Simulation summary

1. wurtzite CdSe (P63mc): rev-vdW-DF2 (remark: without LO-TO splitting) ω_max(Γ) 179 cm⁻¹
2. AlSb (F-43m): vdW-DF2 bulk modulus B 41 GPa; vs lab value: bulk modulus = 58 GPa (zincblende)
3. iron monoaluminide (FeAl) (Pm-3m): LAK ΔHf -0.10 eV atom⁻¹; vs lab value: formation enthalpy = -50 kJ/mol (thermochemical measurement)
4. RhAs3 (Im-3): vdW-DF3-opt2 cell volume per atom 19.4 Å³/atom; vs lab value: volume = 18.86 Å³/atom (diffraction)
5. cubic spinel zinc gallate: DFT-r2SCAN static dielectric constant 10.4; vs lab value: static permittivity = 9.8 (spinel, ceramic)
6. B4 zinc oxide: DFT (LDA) lattice parameter a 3.187 Å, lattice parameter c 5.152 Å; vs lab value: a = 3.25, c = 5.21 Å (wurtzite, 300 K)
7. carbon (C) (Fd-3m): PBE0 TO phonon frequency at Γ 1375 cm⁻¹, Γ-point LO phonon wavenumber 1375 cm⁻¹; vs lab value: zone-centre TO phonon = 1332 cm⁻¹ (diamond, 300 K, Raman), zone-centre LO phonon = 1331 cm⁻¹ (diamond, Raman)
8. chalcopyrite CuGaS2 (I-42d): revPBE lattice parameter a 5.417 Å, lattice parameter c 10.720 Å; vs lab value: a = 5.356, c = 10.483 Å
9. cubic perovskite barium stannate: r²SCAN+rVV10 bulk modulus B 164 GPa; vs lab value: bulk modulus = 146 GPa (cubic, ceramic)
10. eulytine (bismuth orthosilicate): SCAN ΔHf -2.10 eV atom⁻¹
11. alpha-molybdenum trioxide: DFT-PBE (remark: it relaxed far from the starting structure) calculated minimum direct energy gap 2.82 eV; vs lab value: MoO3 (orthorhombic alpha-MoO3, Pnma): smallest direct gap = 3.2 eV (nanostructure, diffuse reflectance spectroscopy)
12. yttrium barium copper oxide (Ba2YCu3O7) (Pmmm): r²SCAN, harmonic (remark: without LO-TO splitting) ω_max(Γ) 576 cm⁻¹
13. AuIn2 (Fm-3m): RPBE bulk modulus B 45 GPa
14. chromium(II) fluoride (CrF2) (P21/c): HSE06+D3 (remark: D3 may have made this false; in its own antiferromagnetic order) net magnetic moment μ 0.00 μB/atom
15. diiron arsenide (Fe2As) (P4/nmm): revPBE ΔHf -0.02 eV atom⁻¹
16. orthorhombic LuFeO3: optB88-vdW lattice parameter a 5.602 Å, length of lattice vector b 7.566 Å, lattice parameter c 5.193 Å; vs lab value: a = 5.547, b = 7.565, c = 5.213 Å (diffraction, on the paper's own axes)
17. beta-ferrous sulfate: LAK cell volume per atom 12.0 Å³/atom; vs lab value: volume = 11.81 Å³/atom (293 K, diffraction)
18. B2 ScRh (Pm-3m): RPBE cell volume per atom 17.3 Å³/atom; vs lab value: volume = 16.45 Å³/atom (diffraction)
19. inverse spinel magnesium indium sulfide (Imma), r²SCAN-relaxed geometry: mTASK calculated band gap 2.58 eV
20. KEuSiS4 (P21): DFT-PBEsol ΔHf -1.32 eV atom⁻¹
21. erbium orthovanadate (ErVO4) (I41/amd): DFT-PBE lattice parameter a 7.134 Å, lattice parameter c 6.272 Å; vs lab value: a = 7.1, c = 6.279 Å (zircon)
22. HoRh (Pm-3m): AM05 ΔHf -0.84 eV atom⁻¹; vs lab value: formation enthalpy = -174 kJ/mol (298 K, high temperature calorimetry)
23. Mn3B4 (Immm): optB88-vdW lattice parameter a 2.950 Å, length of lattice vector b 3.000 Å, lattice parameter c 12.637 Å; vs lab value: a = 2.96, b = 3.032, c = 12.86 Å (diffraction, on the paper's own axes)
24. osmium (Os) (P63/mmc): DFT-PBEsol C33 891 GPa, C44 276 GPa, C66 276 GPa; vs lab value: C33 = 819.9 GPa (single crystal, 300 K), C44 = 259.2 GPa (single crystal, 300 K), C66 = 268 GPa (single crystal)
25. rutile nickel fluoride (P42/mnm): vdW-DF-cx longitudinal sound speed 5.91 km s⁻¹, transverse sound velocity 2.78 km s⁻¹, Debye temperature θD 406 K; vs lab value: longitudinal speed of sound = 6.147 km/s (rutile, 300 K, isotropic Hill average from single-crystal elastic constants, ultrasonic pulse), transverse speed of sound = 3.088 km/s (rutile, 300 K, isotropic Hill average from single-crystal elastic constants, ultrasonic pulse), Debye temperature = 459 K (single crystal, from elastic constants)
26. corundum-type titanium(III) oxide (R-3c): SCAN ΔHf -3.21 eV atom⁻¹; vs lab value: formation enthalpy = -1520.9 kJ/mol (β, 298 K)
27. chalcopyrite copper gallium telluride (I-42d): SCAN C33 78.9 GPa, C44 37.9 GPa, C66 38.7 GPa
28. rock salt calcium sulfide (Fm-3m): revPBE+D3 lattice parameter a 5.616 Å; vs lab value: a = 5.69 Å (cubic)
29. BIBO (bismuth triborate): BLYP (remark: it relaxed far from the starting structure) bulk modulus B 48 GPa; vs lab value: bulk modulus = 38 GPa (high-pressure powder XRD)
30. Cr3B4 (Immm): rVV10 lattice parameter a 2.943 Å, length of lattice vector b 2.930 Å, lattice parameter c 13.040 Å; vs lab value: a = 2.949, b = 2.992 Å (powder, X-ray diffraction, on the paper's own axes)
31. NaVSi2O6 (C2/c): LAK bulk modulus B 129 GPa; vs lab value: bulk modulus = 114.7 GPa (single crystal, single-crystal XRD in diamond-anvil cell to 11 GPa)
32. trippkeite copper(II) metaarsenite: optB86b-vdW bulk modulus B 35 GPa